1. GaCu2 (#139): DFT-PBE volume per atom 13.1 Å³ per atom
2. PbGe (F-43m): DFT (r2SCAN) volume per atom 32.2 Å³ per atom
3. VP2O7 (#14): PET-OMat-S (machine-learned potential) volume per atom 13.5 Å³ per atom; vs measured: VP2O7 (P21): volume = 12.38 Å³/atom (diffraction)
4. Al2NP (P3m1): DFT-PBE volume per atom 15.3 Å³ per atom
5. NbMo2 (#164), +1.2% biaxial strain in the (0001) plane: PET-OMAD-S (machine-learned potential) volume per atom 16.1 Å³ per atom
6. In2Ga3YN6 (P3m1), +0.75% biaxial strain in the (0001) plane: PET-MAD-S 1.6+D3(BJ) (machine-learned potential) volume per atom 13.9 Å³ per atom
7. HfSnO4 (#8): DFT (r2SCAN) volume per atom 14.3 Å³ per atom
8. Au2Sn5 (#139), at 8 GPa: DFT-PBE volume per atom 22.3 Å³ per atom
9. Ti3Pt2CuAl6 (Imm2): EAM (force field) volume per atom 15.8 Å³ per atom
10. InAgTe2 (#113), +1.5% biaxial strain in the (100) plane: DFT-PBE volume per atom 30.2 Å³ per atom; vs measured: unstrained InAgTe2 (I-42d): volume = 33.02 Å³/atom (diffraction)
11. WFeB8 (#12): PET-OMat-S (machine-learned potential) volume per atom 8.0 Å³ per atom
12. GaAl3O6 (R3): MACE-MPA-0+D3(BJ) (machine-learned potential) volume per atom 8.9 Å³ per atom
13. MgAg2 (C2/m): DFT-PBE volume per atom 18.4 Å³ per atom
14. B1 magnesium oxide, at 3 GPa: DFT (r2SCAN) volume per atom 9.1 Å³ per atom; vs measured: MgO (Fm-3m) at ambient pressure: volume = 9.34 Å³/atom (300 K, diffraction)
15. CdI2-type tin diselenide: optB88-vdW volume per atom 27.5 Å³ per atom; vs measured: volume = 25.64 Å³/atom (diffraction)
16. Zr4AlSiC2 (Pm), at 20 GPa: DFT-PBEsol volume per atom 14.4 Å³ per atom
17. Ti2SiGe (#47), -0.5% biaxial strain in the (001) plane: DFT-PBEsol volume per atom 14.9 Å³ per atom
18. Ir2PtCuAl4 (#6), +1% uniaxial strain along [100]: DFT-PBE volume per atom 14.4 Å³ per atom
19. Ge2InGaTe5 (#156), +1.5% biaxial strain in the (0001) plane: rev-vdW-DF2 volume per atom 28.6 Å³ per atom
20. spinel tin nitride, at 9 GPa: DFT-PBEsol volume per atom 12.5 Å³ per atom
21. Ba2TiSnO6 (#123): MACE-MPA-0+D3(BJ) (machine-learned potential) volume per atom 13.6 Å³ per atom
22. HfTiIr2Si4 (Pm), -3% uniaxial strain along [010]: DFT (r2SCAN) volume per atom 14.6 Å³ per atom
23. CdZnTe2 (#160): SevenNet-l3i5 (machine-learned potential) volume per atom 32.9 Å³ per atom
24. NbWSn2S8 (Cm), +1% uniaxial strain along [100]: PBE+D3(BJ) volume per atom 20.6 Å³ per atom